Calculated properties

In3Sr5 (space group No. 140) by r²SCAN+rVV10 -> cell volume per atom 39.0 Å^3/atom [expt.: volume 39.25 Å³/atom (diffraction)]
H6IrLi2Tl (space group No. 148) by r²SCAN+rVV10 -> cell volume per atom 11.5 Å^3/atom